{"compound": "orthorhombic CaGeO3 perovskite", "system": "Zn_Ca defect, substituted fraction x = 1/8", "method": "PBEsol", "theoretical largest gap near E_F [eV]": 2.298, "theoretical energy of the lowest unoccupied state relative to the highest occupied state [eV]": 2.298}
{"compound": "rhombohedral Lu4Sr3O9", "space_group": "#146", "system": "neutral V_Lu defect (site 4 of 4), 32-site supercell", "method": "HSE06", "theoretical largest gap near E_F [eV]": 4.220, "theoretical energy of the lowest unoccupied state relative to the highest occupied state [eV]": 0.062, "net spin magnetic moment per cell [μ_B]": 3, "largest on-site spin moment [μ_B]": 0.557}
{"compound": "monoclinic Si2CN4", "space_group": "#7", "system": "Te_N defect (3-fold site), substituted fraction x = 1/16", "method": "HSE06", "theoretical largest gap near E_F [eV]": 1.900, "theoretical energy of the lowest unoccupied state relative to the highest occupied state [eV]": 1.900, "net spin magnetic moment per cell [μ_B]": 1, "largest on-site spin moment [μ_B]": 0.251}
{"compound": "In3Al3PAs5", "space_group": "R3", "method": "PBEsol", "theoretical largest gap near E_F [eV]": 0.767, "theoretical energy of the lowest unoccupied state relative to the highest occupied state [eV]": 0.767}
{"compound": "ilmenite-type SnCaO3", "system": "Se_O defect, substituted fraction x = 1/24", "method": "r²SCAN+D3(BJ)", "theoretical largest gap near E_F [eV]": 2.946, "theoretical energy of the lowest unoccupied state relative to the highest occupied state [eV]": 2.946, "expt.": "undoped SnCaO3 (R-3): band gap 4.4 eV (powder, optical absorption)"}
{"compound": "kyanite (Al2SiO5)", "space_group": "P-1", "system": "In substituting for Si (site 1 of 2), 1 in 4", "method": "PBEsol", "theoretical largest gap near E_F [eV]": 4.147, "theoretical energy of the lowest unoccupied state relative to the highest occupied state [eV]": 0.059, "expt.": "undoped Al2SiO5 (kyanite, P-1): band gap 9.4 eV (300 K, normal-incidence specular reflectance)"}
{"compound": "α-quartz GeO2", "space_group": "#152", "method": "LDA", "theoretical largest gap near E_F [eV]": 3.430, "theoretical energy of the lowest unoccupied state relative to the highest occupied state [eV]": 3.430, "expt.": "band gap 6.6 eV (hexagonal, quartz type)"}
{"compound": "monoclinic ordered Si0.5Ge0.5", "space_group": "#11", "system": "Ga_Si defect (next to 1 Ge and 3 Si), substituted fraction x = 1/16", "method": "PBEsol", "theoretical largest gap near E_F [eV]": 0.379, "theoretical energy of the lowest unoccupied state relative to the highest occupied state [eV]": 0.000, "expt.": "Si0.5Ge0.5 (alloy, amorphous): optical gap 1.43 eV (film, hydrogenated a-Si,Ge:H, about 50 at.% Ge, magnetron sputtered, Tauc plot)"}